Simulation summary

DFT-r2SCAN predicts that Ga2O5Ta [P-1] has a mass density of 7.08 g/cm^3, a decomposition energy ΔEd (compound minus competing phases) of 33 meV per atom and a cohesive energy Ec of 5.90 eV per atom.
r2SCAN+rVV10 gives As5Mo3 [C2/m] a mass density of 8.15 g/cm^3, a decomposition energy ΔEd (compound minus competing phases) of 50 meV per atom, a cohesive energy Ec of 4.42 eV per atom and a D(EF) of 0.24 per eV per atom.
DFT-r2SCAN predicts that ceria (CeO2) [Fm-3m] has a G-modulus of 78 GPa and a Young's modulus of elasticity of 207 GPa. Experimentally, CeO2 (Fm-3m) has a shear modulus of 82.7 GPa (cubic fluorite, ceramic, ultrasonic shear sound speed and XRD density) and a Young's modulus of 200 GPa (ceramic, 297 K).
DFT-HSE06 gives YbPaO3 [Pnma] a calculated band gap of 1.8 eV.